Simulation summary

CsInV2O7 in P2/c, #13 / PBE+U / volume: 15.1 Å³/atom
GeTi2C2Sn in P3m1 / PBEsol / density of states within about 0.2 eV of the Fermi level: 0.459 states/eV per atom
RbKTiCl6 in F-43m, #216, +1% uniaxial strain along [001] / PBEsol / energy relative to the unstrained cell: 0.052 meV/atom / uniaxial stress, positive in tension: 0.144 GPa
Hf3Nb3Al6C10 in P3m1, at 10 GPa / rSCAN / computed band gap: 0.00 eV
Hg2AgF3 in P-3m1, #164 / PBE / density of states within about 0.2 eV of the Fermi level: 0.258 states/eV per atom
ilmenite-type sodium niobate, -2% uniaxial strain along [11-20] / PBE / energy relative to the unstrained cell: 2.320 meV/atom / uniaxial stress, positive in tension: -2.748 GPa
Sn3AlN in Pm-3m, #221 / PBEsol / formation energy: 0.45 eV/atom
TaMoSe4 in P-3m1, #164 / PBE+D3(BJ) / volume: 20.6 Å³/atom
Li3Ag2CrF8 in R-3m, #166 / PBE+U / volume: 13.3 Å³/atom
CoNiCu in I4mm, #107, +1% biaxial strain in the (100) plane / PBEsol / volume: 10.9 Å³/atom
InGaO3 in R3c, #161, +1.6% biaxial strain in the (0001) plane, other dimensions held / r²SCAN / energy relative to the unstrained cell: 8.655 meV/atom / mean in-plane stress, positive in tension: 7.601 GPa
Ba2HfTiSe6 in Pmm2 / r²SCAN (remark: doubtful: so small a gap may close between the k-points) / computed band gap: 0.02 eV
K2TaSbO6 in P4/mmm, #123, +2% uniaxial strain along [110] / PBEsol / energy relative to the unstrained cell: 4.153 meV/atom / uniaxial stress, positive in tension: 5.458 GPa
AgCrSSe in R3m, #160 / MACE-MPA-0 (machine-learned potential) / bulk modulus: 69 GPa
LiAl7 in P-6m2, #187 / MACE-MPA-0 (machine-learned potential) / lowest optical phonon at the zone centre (negative if imaginary): 34.73 cm⁻¹
In4SeS3 in P1, #1, +1.5% biaxial strain in the (001) plane / r2SCAN+D4 (remark: doubtful) / mean electron effective mass: 0.29 m_e
Ni2Cu3 in C2/m, +1% biaxial strain in the (001) plane / EAM (force field) / energy relative to the unstrained cell: 1.477 meV/atom / mean in-plane stress, positive in tension: 1.989 GPa
CsNaPb2Br6 in P4/mmm, #123, at 2 GPa / PBEsol / change in volume: -7.790 %
SiC (silicon carbide) in P6_3/mmc, #194, +2% uniaxial strain along [11-20], other dimensions held / PBE / density of states within about 0.2 eV of the Fermi level: 0.110 states/eV per atom / energy relative to the unstrained cell: 5.624 meV/atom / uniaxial stress, positive in tension: 10.54 GPa
ScAl3O6 in Cm, #8, +1.2% biaxial strain in the (100) plane / r²SCAN / lattice constant a: 12.05 Å / lattice constant b: 3.053 Å / lattice constant c: 5.824 Å / density: 3.539 g/cm³ / mean distance to the nearest neighbour: 1.816 Å / shortest distance from Al to its first shell of neighbours: 1.759 Å
Na2MnCl4 in Pbam, #55, spins alternating (010) planes / r²SCAN / largest spin moment on one atom: 4.542 μB
Fe9NiSn2 in Cmmm, #65 / MACE-MPA-0 (machine-learned potential) / formation energy: 0.11 eV/atom
PbHfO3 in P4mm / rSCAN / volume: 14.1 Å³/atom; vs lab value: PbHfO3 (Pbam): volume 14.12 Å³/atom (diffraction)
Si2N2O (disilicon dinitride oxide) in Cmc2_1, #36, +1% uniaxial strain along [100] / PET-OMat-S (machine-learned potential) / volume: 12.2 Å³/atom; vs lab value: unstrained Si2N2O (Cmc21): volume 11.76 Å³/atom (diffraction)
Hg6SSe5 in P3m1, #156 / PET-MAD-S 1.6 (machine-learned potential) / bulk modulus: 48 GPa
Pb2SSe in P4/mmm, #123, +2% uniaxial strain along [001] / PBEsol (remark: without LO-TO splitting) / highest zone-center phonon frequency: 92 cm-1
Cu2O (copper(I) oxide) in Pn-3m, #224, +4.5% shear strain between [001] and [110] / PBEsol / mean distance to the nearest neighbour: 1.830 Å / shortest distance from Cu to its first shell of neighbours: 1.828 Å / longest distance from Cu to its first shell of neighbours: 1.832 Å
CrFePt2P2 in P-62m / PBEsol / net magnetic moment: 0.78 μB/atom
Ta4AlC3 MAX phase, +2.4% biaxial strain in the (0001) plane / r²SCAN / density of states within about 0.4 eV of the Fermi level: 0.296 states/eV per atom / mean in-plane stress, positive in tension: 11.29 GPa
Ni2Al in P-3m1, +1% biaxial strain in the (11-20) plane / vdW-DF-C09 / density of states within about 0.2 eV of the Fermi level: 0.528 states/eV per atom
calcite-type scandium borate / GW (G₀W₀@PBE) / computed band gap: 6.93 eV
Au5AgSn6 in P-3m1, #164 / r²SCAN / volume: 23.0 Å³/atom